First-principles data

compound	symmetry	functional	volume [Å^3/atom]	observed
W<sub>3</sub>Si<sub>8</sub>N<sub>14</sub>	P-6m2, no. 187	r2SCAN meta-GGA	10.7	-
Pb<sub>17</sub>BiTi<sub>6</sub>O<sub>36</sub>	Pm, no. 6	r2SCAN+rVV10	15.3	-
α-MgSO<sub>4</sub>	-	r2SCAN0	10.8	volume = 11.03 Å³/atom (300 K, diffraction)
ZnZr8N4	I4/m	r2SCAN meta-GGA	16.2	-
MgWN<sub>2</sub>	P2<sub>1</sub>/m, no. 11	HSE06 hybrid DFT	9.9	-
ZnThN<sub>2</sub>	R-3m, no. 166	r2SCAN+rVV10	14.6	-
CsCuZn<sub>2</sub>Al<sub>2</sub>Te<sub>6</sub>	C222<sub>1</sub>, no. 20	HSE06+D3	29.4	-
MgNiO<sub>2</sub>	R-3m, no. 166	r2SCAN+U	9.2	-
Cr<sub>2</sub>AlB<sub>2</sub> MAB phase	-	r2SCAN meta-GGA	9.4	-
Li<sub>12</sub>UMo<sub>5</sub>O<sub>24</sub>	P1, no. 1	HSE06 hybrid DFT	13.6	-
LaInBiN	P63mc	HSE06 hybrid DFT	26.1	-
SrB2C2	I4/mcm	HSE06 hybrid DFT	11.8	-
Co<sub>2</sub>IrPt	Cmcm, no. 63	r2SCAN meta-GGA	13.1	-
double perovskite Ba<sub>2</sub>ZnWO<sub>6</sub>	-	HSE06 hybrid DFT	13.4	volume = 13.37 Å³/atom (diffraction)
NaPtIr2Te6	P-31m	r2SCAN+rVV10	26.5	-
NaCu3Ga2Nb2O12	Pn-3	r2SCAN meta-GGA	10.2	-